First-principles data

| formula | symmetry | system | theory | remark | result | lab value |
|---|---|---|---|---|---|---|
| NbIr | Cmcm | - | PBEsol | - | volume per atom 16.0 Å³/atom | NbIr (P4/mmm): volume 15.67 Å³/atom (diffraction) |
| Ta3NbAsN3 | Cm | - | PBEsol | - | calculated E$_{gap}$ 0.00 eV | - |
| Ti$_3$NbMoGa$_3$ | P4mm, No. 99 | - | r²SCAN | - | electronic DOS in a window of about ±0.2 eV centered on the Fermi energy 0.990 states/eV per atom | - |
| Mn$_3$ZnS$_2$Te$_2$ | R3m, No. 160 | - | LDA | not the ground state | net magnetization 1.86 Bohr magnetons per atom | - |
| V$_2$RhC | R3m, No. 160 | - | PET-OMAD-S (machine-learned potential) | - | minimum optical phonon frequency ω$_{min}$ at the Γ point (imaginary modes negative) 121.6 1/cm | - |
| VNb | Cmmm, No. 65 | - | r²SCAN | - | bulk modulus 177 GPa | VNb (alloy, Im-3m): bulk modulus 153.8 GPa (from elastic constants measured by in-situ neutron diffraction) |
| Tl$_6$Si$_5$ | R$\bar{3}$c, No. 167 | - | r²SCAN | - | minimum optical phonon frequency ω$_{min}$ at the Γ point (imaginary modes negative) 22.90 1/cm | - |
| Cs$_2$AuI | R3m, No. 160 | - | HSE06 | - | volume per atom 55.5 Å³/atom | - |
| ZrHf$_2$S$_2$Se$_4$ | P$\bar{3}$m1, No. 164 | - | HISS | - | calculated E$_{gap}$ 1.25 eV | - |
| KAgSnCl$_6$ | P312, No. 149 | - | HSE06+BSE | - | ground-state direct-exciton binding energy 1.450 eV | - |
| PtS$_2$Cl$_2$ | C2/m, No. 12 | - | r2SCAN+D3(BJ) | - | formation energy per atom -0.55 eV atom⁻¹ | - |
| SnS | Cmc21 | - | r2SCAN+rVV10 | - | longest S–X distance (X = first-shell neighbor) 2.660 Å | - |
| MgNi$_2$Ga | P4/mmm, No. 123 | - | WC | - | volume per atom 12.9 Å³/atom | - |
| CaRhSi$_5$ | P4/mmm, No. 123 | - | SevenNet-l3i5 (machine-learned potential) | without LO-TO splitting | maximum zone-center phonon frequency (no LO-TO splitting) 346 1/cm | - |
| BaPt$_2$Li$_4$ | I4/mmm, No. 139 | - | MACE-MPA-0 (machine-learned potential) | - | minimum optical phonon frequency ω$_{min}$ at the Γ point (imaginary modes negative) 53.50 1/cm | - |
| KMg4Bi3 | R-3m | - | HSE06 | - | volume per atom 32.3 Å³/atom | - |
| GaB$_4$P$_4$Sb | I$\bar{4}$, No. 82 | - | PET-OMAD-S (machine-learned potential) | - | arithmetic mean of the Voigt and Reuss shear moduli 95.55 GPa; Hill Young's modulus E$_H$ 230.5 GPa; C11 243.3 GPa; C12 64.12 GPa; C13 83.32 GPa; C33 228.3 GPa | - |
| Y$_2$SH$_4$ | R$\bar{3}$m, No. 166 | - | r2SCAN-L | - | volume per atom 11.8 Å³/atom | - |
| In$_4$AlSb$_3$P$_2$ | Cm, No. 8 | +1% biaxial strain in the (001) plane | HSE06 | - | calculated E$_{gap}$ 0.71 eV | - |
| InBiS$_2$ | C2/m, No. 12 | - | r²SCAN | - | formation energy per atom -0.56 eV atom⁻¹ | - |
| NaFe$_2$BiO$_6$ | R3, No. 146 | - | AM05 | - | calculated E$_{gap}$ 0.00 eV | - |
| NbCoCu$_4$ | F$\bar{4}$3m, No. 216 | - | HSE06 | - | bulk modulus 179 GPa | - |
| KLiO | Cmce, No. 64 | +2.25% shear strain between [100] and [010] | LDA | - | strain energy E$_s$ -0.118 meV atom⁻¹; τ -0.012 GPa | - |
| TiFe$_2$Sn | Fm$\bar{3}$m, No. 225 | on the lattice of TiRu2Sn | rSCAN | doubtful | electronic DOS in a window of about ±0.2 eV centered on the Fermi energy 1.164 states/eV per atom; average Fermi velocity 1.817 10⁵ m/s; electron spin polarization in an energy window around E$_F$ -66.44 %; largest single-site spin moment (m$_{max}$) 2.570 μB | - |
| SnAs$_3$ | Pmm2, No. 25 | - | HSE06 | - | electronic DOS in a window of about ±0.2 eV centered on the Fermi energy 0.255 states/eV per atom | - |
| GaAl$_5$SbAs$_5$ | P3m1, No. 156 | - | HSE06 | - | minimum optical phonon frequency ω$_{min}$ at the Γ point (imaginary modes negative) 40.66 1/cm | - |
| AgRh2Si | P4/mmm | - | HSE06 | - | calculated E$_{gap}$ 0.00 eV | - |
| CuGa$_3$As$_2$Se$_2$ | P$\bar{4}$m2, No. 115 | - | PET-MAD-S 1.6 (machine-learned potential) | - | bulk modulus 63 GPa | - |
| Ga2NP | R3m | +2% uniaxial strain along [1-100] | PBEsol | doubtful | dimensionless electron–phonon coupling λ$_{el}$-ph 0.123; electron mean free path at 300 K 29.05 nm | - |
| Mg$_3$RhCu$_2$ | P4/mmm, No. 123 | - | PBEsol | without LO-TO splitting | maximum zone-center phonon frequency (no LO-TO splitting) 318 1/cm | - |
| Ga$_6$NP$_4$As | R3, No. 146 | - | GFN1-xTB (tight binding) | - | θ$_D$ from the mean sound velocity 361.1 K | - |
| Si$_4$GeSn$_3$ | Pmm2, No. 25 | - | MACE-MPA-0 (machine-learned potential) | without LO-TO splitting | maximum zone-center phonon frequency (no LO-TO splitting) 376 1/cm | - |